When Fe₂PdF₆ in #136 is calculated with r2SCAN+U, the site magnetic moment (max.) is 3.45 μ_B, the spontaneous magnetization is 0.00 T and the ferromagnetic stabilization energy relative to the lowest competing magnetic order is -28 meV per magnetic atom. We ran r2SCAN meta-GGA on Cs₂Cr₃Te₄ in #15 (remark: the magnetic order is undecided) and found that its site magnetic moment (max.) is 3.62 μ_B, its spontaneous magnetization is 0.00 T and its ferromagnetic stabilization energy relative to the lowest competing magnetic order is -44 meV per magnetic atom. We ran r2SCAN meta-GGA on W₄FeB₄ in #38 and found that its site magnetic moment (max.) is 1.56 μ_B, its spontaneous magnetization is 0.00 T, its magnitude of the spin polarisation P at the Fermi energy is 0.00 % and its ferromagnetic stabilization energy relative to the lowest competing magnetic order is -8 meV per magnetic atom. As measured, FeAsO4 (P21/c) has an ordered moment of 4.01 μB (for Fe, 4.2 K, time-of-flight neutron powder diffraction). We ran r2SCAN+U on FeAsO4 in Cmmm and found that its site magnetic moment (max.) is 3.97 μ_B, its spontaneous magnetization is 0.00 T and its ferromagnetic stabilization energy relative to the lowest competing magnetic order is -20 meV per magnetic atom. When CaMnO3 (Pnma) is measured, the ordered moment is 2.6 μB (for Mn). We ran r2SCAN meta-GGA on CaMnO3 in Pnma and found that its site magnetic moment (max.) is 2.41 μ_B, its spontaneous magnetization is 0.00 T and its ferromagnetic stabilization energy relative to the lowest competing magnetic order is -42 meV per magnetic atom. When Fe6GeTe6S2 in C222 is calculated with r2SCAN meta-GGA (remark: the magnetic order is undecided), the site magnetic moment (max.) is 3.06 μ_B and the spontaneous magnetization is 0.00 T. When Ni2O(O2) in R-3m is calculated with r2SCAN+U, the site magnetic moment (max.) is 1.64 μ_B, the spontaneous magnetization is 0.00 T and the ferromagnetic stabilization energy relative to the lowest competing magnetic order is -63.8 meV per magnetic atom. In experiments on Fe3Sn (P63/mmc), the ordered moment is 2.27 μB (D0_19, for Fe, 77 K) and the saturation magnetisation is 1.48 T (300 K). We ran OFR2 on Fe₃Sn in #194 and found that its site magnetic moment (max.) is 2.42 μ_B, its spontaneous magnetization is 1.51 T, its magnitude of the spin polarisation P at the Fermi energy is 8 % and its ferromagnetic stabilization energy relative to the lowest competing magnetic order is 46 meV per magnetic atom. When Nd₇Ru₈O₂₄ in #6 is calculated with r2SCAN meta-GGA (remark: 4f moments left out), the site magnetic moment (max.) is 0.81 μ_B, the spontaneous magnetization is 0.27 T, the magnitude of the spin polarisation P at the Fermi energy is 100 % and the ferromagnetic stabilization energy relative to the lowest competing magnetic order is 7 meV per magnetic atom. When Mo₂O₃ (molybdenum sesquioxide) in #163 is calculated with r2SCAN+U, the site magnetic moment (max.) is 1.72 μ_B, the spontaneous magnetization is 0.00 T and the ferromagnetic stabilization energy relative to the lowest competing magnetic order is -288 meV per magnetic atom. We ran r2SCAN meta-GGA on V₂Mn₅Co₂Al₃ in #164 and found that its site magnetic moment (max.) is 3.43 μ_B, its spontaneous magnetization is 0.17 T and its magnitude of the spin polarisation P at the Fermi energy is 41 %. We ran r2SCAN meta-GGA on Mn2Al3Ge in C2 and found that its site magnetic moment (max.) is 2.95 μ_B, its spontaneous magnetization is 0.00 T, its magnitude of the spin polarisation P at the Fermi energy is 0.00 % and its ferromagnetic stabilization energy relative to the lowest competing magnetic order is -115 meV per magnetic atom. When Ba₅Tl₃ in #193 is calculated with r2SCAN meta-GGA, the site magnetic moment (max.) is 0.32 μ_B, the spontaneous magnetization is 0.00 T, the magnitude of the spin polarisation P at the Fermi energy is 0.00 % and the ferromagnetic stabilization energy relative to the lowest competing magnetic order is -33 meV per magnetic atom. When Ca4CrRhV2O12 in P-1 is calculated with r2SCAN+U, the site magnetic moment (max.) is 2.31 μ_B, the spontaneous magnetization is 0.00 T and the ferromagnetic stabilization energy relative to the lowest competing magnetic order is -13 meV per magnetic atom. In experiments on MnSi (P213), the ordered moment is 0.4 μB (cubic B20, for Mn, helimagnetic ordered state) and the saturation magnetisation is 0.188 T (field-induced saturation, low temperature). We ran r2SCAN meta-GGA on B20 MnSi in P213 and found that its site magnetic moment (max.) is 2.19 μ_B, its spontaneous magnetization is 1.00 T, its magnitude of the spin polarisation P at the Fermi energy is 67 % and its ferromagnetic stabilization energy relative to the lowest competing magnetic order is 59 meV per magnetic atom. In the lab, BaMnO3 (hexagonal, P63/mmc) shows an ordered moment of 3 μB (for Mn, 1.8 K). We ran HSE06 hybrid DFT on BaMnO₃ (barium manganese trioxide) in #62 and found that its site magnetic moment (max.) is 2.55 μ_B, its spontaneous magnetization is 0.00 T and its ferromagnetic stabilization energy relative to the lowest competing magnetic order is -107 meV per magnetic atom.